First-principles data

compound & symmetry & case & method & remark & result & measured \\
\hline
Hf3MnN & Cmcm, orthorhombic & - & DFT (PBEsol) & - & θD^el 326.1 K & - \\
(010)-oriented Zr8N2O surface & C2/m, monoclinic & 3.8 Å thick & DFT-LDA & doubtful: it includes the strain energy of another functional's geometry & surface energy σ 2.43 J/m2 & - \\
FePd2Ni5 & I4/mmm, tetragonal & neutral V(Ni) center (next to 4 Fe and 8 Ni), supercell size: 32 atoms & DFT (r2SCAN) & - & average outward breathing displacement of the defect's nearest neighbours -0.037 Å; maximum host-atom displacement Δr_max 0.063 Å & - \\
LaRhPdSbAs & P4/nmm, tetragonal & neutral C(i) center, supercell size: 30 atoms & DFT-LDA & - & density of states within about 0.4 eV of the Fermi energy 0.461 states/eV per atom & - \\
langasite-type Sr3Fe3Si2NbO14 & - & - & BLYP & not the ground state & maximum site-projected spin moment 3.908 Bohr magnetons & ordered moment = 3.87 μB (for Fe, 1.8 K, neutron powder diffraction) \\
(110)-oriented MgWRh2 surface & P4/mmm, tetragonal & 4.0 Å thick & DFT-LDA & - & work function φ 4.76 eV & - \\
FeCo2Ni & R3m, rhombohedral & - & BLYP & - & total magnetic moment per atom 1.59 Bohr magnetons per atom & - \\
Cs2PbTe2 & C2/c, monoclinic & P(Te) center, site fraction 1/12 & DFT (PBEsol) & - & substitution energy E_sub 1.96 eV & - \\
SnS2 & I4_1/amd, tetragonal & Ru(Sn) center, site fraction 1/8 & AM05 & doubtful: it includes the strain energy of another functional's geometry & substitution energy E_sub 0.94 eV & - \\
TiSn2PtSe8 & P3m1 & neutral Sn vacancy (site 2 of 2), 36-atom cell & DFT (r2SCAN) & doubtful: the moment doesn't fit the electron count, so bands are partly filled on this k-mesh & net spin magnetization integrated over the cell 1.375 Bohr magnetons; maximum site-projected spin moment 0.286 Bohr magnetons & - \\
(010)-oriented TiTaO4 surface & P2/c, monoclinic & 11.3 Å thick & DFT (r2SCAN) & doubtful: the gap is so narrow that the bands may be crossed or inverted & calculated bandgap energy 0.09 eV & - \\
ringwoodite (Mg2SiO4) & - & Pt(Si) center, site fraction 1/8 & PBEsol+SOC & - & net spin magnetization integrated over the cell 2.017 Bohr magnetons; maximum site-projected spin moment 1.034 Bohr magnetons; max. abs. orbital moment on a single atom 0.185 Bohr magnetons & - \\
(11-20)-oriented Cr4AlGeC2 surface & P-6m2, hexagonal & 5.7 Å thick & DFT (r2SCAN) & - & avg. NN distance rNN 2.083 Å; film thickness measured between the outermost atomic centers 4.404 Å; minimum nearest-neighbour distance 1.911 Å & - \\
Ca4Ag2ZnGa & R-3m, rhombohedral & - & hybrid DFT (HSE06) & - & density of states within about 0.2 eV of the Fermi energy 0.429 states/eV per atom & - \\
Ta3TiCo12 & Immm, orthorhombic & - & PET-OMat-S (machine-learned potential) & - & volume per atom 12.1 A^3/atom & - \\
Nb2AlC MAX phase & P6_3/mmc, hexagonal & Cr(Nb) center, site fraction 1/16 & hybrid DFT (HSE06) & - & density of states within about 0.4 eV of the Fermi energy 0.301 states/eV per atom & - \\
ZrMoZn4 & F-43m, cubic & Nb(Mo) center, site fraction 1/4 & DFT (PBEsol) & - & density of states within about 0.4 eV of the Fermi energy 0.727 states/eV per atom & - \\
α-cristobalite SiO2 & - & - & DFT (PBEsol) & - & volume per atom 14.8 A^3/atom & volume = 14.36 Å³/atom (301 K, diffraction) \\
MnCr2TeO8 & Cmmm & neutral Mn-on-Cr antisite, 24-atom cell & DFT (r2SCAN) & not the ground state; doubtful: the average over energy may be far from the value at the Fermi level itself, and can even change the other way & spin polarization around the Fermi energy 94.22 % & - \\
Mo4GaS8 & F-43m & - & DFT-LDA & - & maximum site-projected spin moment 0.000 Bohr magnetons & - \\
AuAg15In4 & P4/mmm, tetragonal & neutral Au(In) center (site 1 of 2), supercell size: 40 atoms & DFT (r2SCAN) & - & density of states within about 0.4 eV of the Fermi energy 0.283 states/eV per atom & - \\
ScAl3Te6 & R3, rhombohedral & - & CAM-B3LYP & doubtful: it includes the strain energy of another functional's geometry & mixing energy relative to Sc2Te3 and Al2Te3 in the R-3 structure 34.25 meV per atom & - \\
(110)-oriented Ti4Nb3 surface & I4/mmm, tetragonal & 6.9 Å thick & DFT (r2SCAN) & - & density of states within about 0.2 eV of the Fermi energy 1.700 states/eV per atom & - \\
Mg4Cu5Zn & P4/mmm & (110) surface, 8.7 Å film & SevenNet-0 (machine-learned potential) & - & surface energy σ 0.81 J/m2 & - \\